C4H6N2O4 (P-1): calculated and measured properties

Volume. Calculations give 8.808 Å³/atom with PET-MAD-S 1.6+D3(BJ) (machine-learned potential), 8.56 Å³/atom with r2SCAN+rVV10, 8.701 Å³/atom with r2SCAN+D3(BJ), 8.786 Å³/atom with r2SCAN+D3(BJ)-ATM and 8.801 Å³/atom with rVV10. In the lab it is 9.08 Å³/atom (150 K, diffraction).